Computed values

Crystal & Space group & System & Functional & Remark & Result & observed \\
\hline
trigonal PbSiGe₂ & #156 & under an applied pressure of 3 GPa & TPSS & - & electronic density of states at the Fermi level N(E_F) 0.208 states/eV per atom; average band velocity magnitude at E_F 4.572 10⁵ m/s & - \\
tetragonal BaTiO₃ & #99 & uniaxial strain ε = +1.6% along [001] & PBE & - & average volume per atom 14 Å^3/atom & unstrained BaTiO3 (P4mm): volume 12.81 Å³/atom (298 K, diffraction) \\
alpha-LiAlO2 & R-3m & +0.5% uniaxial strain along [0001] & PBEsol & - & average volume per atom 8 Å^3/atom & unstrained LiAlO2 (P41212): volume 10.52 Å³/atom (diffraction) \\
tetragonal ordered Zr₀.₂₅Ti₀.₇₅Se₂ & #115 & (100) biaxial strain, ε_∥ = +2%, ε_⊥ = 0 & PBEsol & - & average nearest-neighbor distance ⟨d_NN⟩ 2.523 angstrom; shortest bond length from Ti to its first coordination sphere 2.486 angstrom; distance from titanium to the furthest atom in its first coordination sphere 2.606 angstrom & - \\
wurtzite SnC & - & under biaxial strain of -0.75% in the (0001) plane & PBE & - & electron effective mass 0.09 m₀ & - \\
Mo6CoAg & Pm-3 & +1.6% biaxial strain in the (001) plane & r2SCAN+rVV10 & - & density of states within about 0.2 eV of the Fermi energy 0.814 states/eV per atom; spin polarization near E_F -14.30 %; maximum local spin moment 1.822 μ_B & - \\
antifluorite K2Se & Fm-3m & - & LDA & - & calculated band gap 2.1 eV & - \\
orthorhombic ordered SnS₁.₅Se₀.₅ & #26 & uniaxial strain ε = +2.4% along [010] & LDA & - & calculated band gap 0.3 eV & - \\
rhombohedral Ag₂BiPO₆ & #146 & uniaxial strain ε = +2.4% along [0001] & LDA & - & energy difference ΔE with respect to the unstrained lattice 0.419 meV/atom; tension-positive uniaxial stress 0.775 GPa & - \\
NaCl-type SnSe & - & - & RPBE & doubtful: it includes the strain energy of another functional's geometry & relative total energy (Pnma phase taken as zero) 0.74 meV/atom & - \\
wurtzite InN & - & - & PBE & without LO-TO splitting & ω_max(Γ) 538 cm^-1 & InN (F-43m): highest zone-centre phonon 457 cm⁻¹ (film, Raman scattering) \\
cubic Ba₂TiRuO₆ & #225 & relaxed from Fm-3m & SevenNet-l3i5 (machine-learned potential) & - & heat of formation -2.4 eV/atom & - \\
rhombohedral LiNbCl₆ & #148 & - & SevenNet-l3i5 (machine-learned potential) & - & G_H 7.23 GPa; Young's modulus (Voigt–Reuss–Hill average) 17.35 GPa; C11 16.17 GPa; C12 1.93 GPa; C13 7.13 GPa; C33 28.86 GPa & - \\
ordered In₀.₅Ga₀.₅Te & - & two-dimensional (2D) nanosheet & PBE & doubtful & conduction band minimum below the vacuum level 4.2 eV & - \\
orthorhombic HfCo₅NiGe₆ & #35 & under an applied pressure of 10 GPa & r²SCAN & - & net magnetization 0.1 μB/atom & - \\
NaAuTe & P63/mmc & -1% uniaxial strain along [0001] & B3LYP & - & calculated band gap 0.6 eV & - \\
tetragonal ordered Sn₀.₁Si₀.₄Ge₀.₅ & #82 & - & PBEsol & - & heat of formation 0.0 eV/atom & - \\
In9Ga3Se6TeS5 & P31m & -2% biaxial strain in the (0001) plane & PBE0@PBE & - & calculated band gap 2.4 eV & - \\
tetragonal YCd₄PO₄ & #123 & under biaxial strain of +1.6% in the (001) plane & PBE & - & average volume per atom 17 Å^3/atom & - \\
rhombohedral ordered In₀.₅Al₀.₅P & #166 & - & PBE & - & heat of formation -0.1 eV/atom & - \\
MgGePb2N4 & I-4 & - & PET-MAD-S 1.6 (machine-learned potential) & - & average volume per atom 15 Å^3/atom & - \\
CuZn5O6 & P3m1 & - & MACE-MPA-0 (machine-learned potential) & - & bulk modulus B 129 GPa & - \\
orthorhombic MgSiN₂ & - & under biaxial strain of -1.2% in the (010) plane & PBEsol & - & energy difference ΔE with respect to the unstrained lattice 2.566 meV/atom; average of the two in-plane principal stresses (tension taken as positive) -3.171 GPa & - \\
matlockite-type BaFCl & #129 & under biaxial strain of +2.4% in the (001) plane & PBE & - & lowest q = 0 optical phonon frequency ν_opt (minus sign if imaginary) 75.93 cm^-1; orientationally averaged electronic relative permittivity ε_r,∞ 2.893; zero-frequency electronic refractive index (directional average) 1.701; n_e − n_o -0.002 & unstrained BaFCl (tetragonal, P4/nmm): refractive index 1.64 (at 589 nm) \\